{"compound": "Cu2CoTiSe4", "space_group": "I-42m", "method": "LDA", "net spin moment [Bohr magnetons per atom]": 0.37}
{"compound": "Au2InSn", "space_group": "Pmmn", "system": "started as P21/m", "method": "PBEsol", "mean atomic volume [A^3/atom]": 22.1}
{"compound": "monoclinic NbTe2", "space_group": "C2/m", "method": "LDA", "mean atomic volume [A^3/atom]": 25.3, "experiment": "volume 26.20 Å³/atom (diffraction)"}
{"compound": "Rb2PdPtO4", "space_group": "Amm2", "system": "ε_biax = -2.4% in the (100) plane", "method": "LDA", "computed electronic band gap [eV]": 0.00}
{"compound": "HfTi4N", "space_group": "C2/c", "method": "r²SCAN", "formation enthalpy [eV atom⁻¹]": -0.71}
{"compound": "tetragonal YNbO4", "space_group": "I41/a", "system": "at 1.5 GPa", "method": "PBEsol", "mean atomic volume [A^3/atom]": 12.0, "experiment": "YNbO4 (C2/c) at ambient pressure: volume 12.36 Å³/atom (diffraction)"}
{"compound": "CaLa2RhO6", "space_group": "R-3", "system": "ε_biax = -0.75% in the (0001) plane", "method": "HSE06", "maximum site-projected spin moment [μ_B]": 0.748}
{"compound": "Cr2Fe5Pd3", "space_group": "P2/m", "method": "PBEsol", "remark": "doubtful", "average Cr-site bond length (12 nearest neighbors) [Å]": 2.549}
{"compound": "Sc2MnAgC", "space_group": "P4/mmm", "method": "HSE03", "remark": "not the ground state", "net spin moment [Bohr magnetons per atom]": 0.61}
{"compound": "ZrCuSi", "space_group": "P6_3/mmc", "method": "r²SCAN", "incompressibility [GPa]": 139}
{"compound": "GaBNP", "space_group": "Cmm2", "method": "HISS+SOC", "computed electronic band gap [eV]": 1.47}
{"compound": "Mg8Al", "space_group": "I4/mmm", "method": "r²SCAN", "lowest zone-center optical phonon frequency (negative if imaginary) [cm^-1]": 140.3}
{"compound": "beta-zinc molybdate", "method": "HSE06", "a-axis length [Å]": 4.705, "unit cell dimension b [Å]": 5.768, "c lattice constant [Å]": 4.870, "D_calc [g/cm³]": 5.662, "mean nearest-neighbor separation [Å]": 1.841, "∠(a, c) of the conventional cell [°]": 90.40, "experiment": "a = 4.698, b = 5.738, c = 4.896 Å (single crystal, 293 K, single-crystal X-ray diffraction, on the paper's own axes); ZnMoO4 (P-1): density 4.34 g/cm³"}
{"compound": "A15 niobium-tin", "space_group": "Pm-3n", "system": "ε_biax = +2% in the (001) plane", "method": "PBEsol", "remark": "doubtful", "strain energy Es [meV/atom]": 6.821}
{"compound": "MnGa2Al6", "space_group": "P-62m", "system": "+1% uniaxial strain along [0001]", "method": "MACE-MPA-0 (machine-learned potential)", "mean atomic volume [A^3/atom]": 15.4}
{"compound": "Fe3Pt4Si", "space_group": "I4/mmm", "method": "LDA", "net spin moment [Bohr magnetons per atom]": 1.18}
{"compound": "NdOI", "space_group": "P4/nmm", "method": "HISS", "maximum site-projected spin moment [μ_B]": 2.896}
{"compound": "Hf2VTe6", "space_group": "C2/m", "method": "HSE06+D3(BJ)", "formation enthalpy [eV atom⁻¹]": -0.80}
{"compound": "delta-Al3Ni2", "system": "[1-100]–[0001] shear strain: +0.75%", "method": "rMS-RPBEl", "N(E) within ~0.2 eV of EF [states/eV per atom]": 0.261, "strain energy Es [meV/atom]": 0.214, "shear stress [GPa]": 0.675}
{"compound": "Hg4SSeTe2", "space_group": "P1", "method": "PET-OMat-S+D3(BJ) (machine-learned potential)", "maximum zone-centre phonon frequency ω_max of the modelled cell [cm^-1]": 238.2, "ΔE vs. I-42m order [meV/atom]": -2.707}
{"compound": "AgCuAu2Sn2", "space_group": "Immm", "system": "+1% [100] uniaxial strain", "method": "r²SCAN", "a-axis length [Å]": 4.074, "unit cell dimension b [Å]": 4.206, "c lattice constant [Å]": 13.50, "D_calc [g/cm³]": 11.53, "mean nearest-neighbor separation [Å]": 2.749, "shortest Cu–neighbor distance in the first coordination shell [Å]": 2.748}
{"compound": "Ta2Mo4C3", "space_group": "C2/m", "system": "ordering with C2/m symmetry, 39% of pairs unlike", "method": "PBEsol", "formation enthalpy [eV atom⁻¹]": -0.32}
{"compound": "InPbIO6", "space_group": "P312", "method": "TASK", "computed electronic band gap [eV]": 2.90}
{"compound": "TaAu5", "space_group": "Cmmm", "method": "PBEsol", "remark": "without LO-TO splitting", "highest Γ-point phonon frequency [cm^-1]": 147}
{"compound": "AlMn", "space_group": "P4/mmm", "system": "ε_biax = -1.2% in the (001) plane", "method": "r²SCAN", "remark": "not the ground state", "net spin moment [Bohr magnetons per atom]": 0.00}
{"compound": "HNiS2", "space_group": "Pmn21", "method": "PET-OMat-S (machine-learned potential)", "remark": "doubtful: it includes the strain energy of another functional's geometry", "formation enthalpy [eV atom⁻¹]": -0.24}
{"compound": "KAsSe3", "space_group": "Immm", "method": "MACE-MPA-0 (machine-learned potential)", "remark": "doubtful: it relaxed to a cell whose proportions differ from the given one's by over 8%", "formation enthalpy [eV atom⁻¹]": -0.43}
{"compound": "SbGa3Se4Te2", "space_group": "Cm", "system": "+0.8% [100] uniaxial strain", "method": "PBEsol", "strain energy Es [meV/atom]": 0.226, "applied uniaxial stress (σ > 0 for tension) [GPa]": 0.365}
{"compound": "KZnP", "space_group": "P-6m2", "system": "at the lattice parameters of RbZnP", "method": "optB88-vdW", "incompressibility [GPa]": 36}
{"compound": "Ni5GaSe2", "space_group": "I4/mmm", "method": "r2SCAN+rVV10", "mean atomic volume [A^3/atom]": 14.4}
{"compound": "beta-acetonitrile (C2H3N)", "system": "4 GPa", "method": "HSE06+D3", "computed direct gap Eg,dir [eV]": 7.821, "reciprocal of the direction-averaged inverse hole effective mass [mₑ]": 1.328}
{"compound": "cubic perovskite cesium zinc trifluoride", "method": "HSE06", "computed electronic band gap [eV]": 6.15}